Computed values

Within DFT-LDA, La2AgPbSb4 (lanthanum silver lead antimonide) (space group P-4m2) is found to have a calculated band gap of 0.00 eV.
Within hybrid DFT (HSE06), a sheet of ordered W0.5Mo0.5Se2 (constrained to the WMoS4 lattice) is found to have a calculated band gap of 1.94 eV.
Within DFT (PBE), ordered Na0.25Li1.75O (space group Cm) (+1% (010) biaxial strain, out-of-plane dimension fixed) is found to have a calculated band gap of 4.24 eV.
CuO (copper oxide) (space group P4_2/mmc) was studied in DFT (PBEsol) (remark: without LO-TO splitting), where its highest zone-center phonon equals 539 cm⁻¹. Measurements on CuO (monoclinic (tenorite), C2/c) find a highest zone-centre phonon of 625 cm⁻¹ (powder, 300 K, Raman spectroscopy).
Within DFT (PBEsol), Pt3Au (space group Pm-3m) (on the lattice of Ni3Au) is found to have a lowest optical phonon at the zone centre (negative if imaginary) of 205.3 cm⁻¹.
Within PBEsol0, sulvanite-type Cu3TaS4 (space group P-43m) is found to have a calculated smallest direct gap of 3.993 eV.
Cs2SnGeBr6 (space group P4/mmm) was studied in DFT (PBEsol), where its volume equals 35.5 Å³ per atom.
TaNb2AsO10 (space group Pm) was studied in DFT (r2SCAN), where its volume equals 13.3 Å³ per atom.
La2ScFeO6 (lanthanum scandium iron oxide) (space group P4/mmm) (P = 9 GPa) was studied in DFT (PBE), where its change in volume equals -4.831 %.
wurtzite InSb (space group P6_3mc) (+1% biaxial strain parallel to (11-20)) was studied in PET-OMat-S (machine-learned potential), where its energy relative to the unstrained cell equals 1.680 meV/atom and its mean in-plane stress, positive in tension equals 0.717 GPa.
Within DFT (PBE), MgCdZn4O6 (magnesium cadmium zinc oxide) (space group P2/m) (+1.6% biaxial strain parallel to (001)) (remark: doubtful) is found to have a hole mass (harmonic mean over directions) of 0.736 m_e.
Within DFT (PBE), Sc2Ru3Cu3C2 (scandium ruthenium copper carbide) (space group P4mm) is found to have a volume of 13.3 Å³ per atom.